DFT results

We ran HSE06@PBE on SnSiO4 in Cmmm (+2% biaxial strain in the (001) plane, other dimensions held) and found that its calculated lowest direct bandgap is 3.535 eV.
We ran revTPSS on cubic perovskite PbSnO3 in Pm-3m and found that its average electron effective mass is 0.24 m₀.
When Na6PtV2F18 in P1 is calculated with PBE+U, the atomic volume is 14.8 Å³ per atom.
We ran DFT (PBEsol) on PtHg4 in Im-3m and found that its ΔEf is -0.12 eV/atom. In experiments on PtHg4 (Im-3m), the formation enthalpy is -9.1 kcal/mol, or -0.0789 eV/atom.
When Mo2RuCo in P3m1 is calculated with MACE-MPA-0 (machine-learned potential), the lowest ω_opt(Γ) (< 0 if imaginary) is 46.95 cm^-1.
We ran DFT (PBE) on HfSe2 in P42/nmc and found that its atomic volume is 24.1 Å³ per atom.
We ran WC on YTaO4 in P-4m2 (remark: doubtful) and found that its average electron effective mass is 0.64 m₀.
We ran HSE06@PBE on Cd2ZnSe3 in I-4m2 ((001) plane strained biaxially by +1%) and found that its calculated lowest direct bandgap is 1.531 eV. Measurements on unstrained Cd2ZnSe3 (alloy, P63mc) find a band gap of 1.99 eV (295 K, photoluminescence).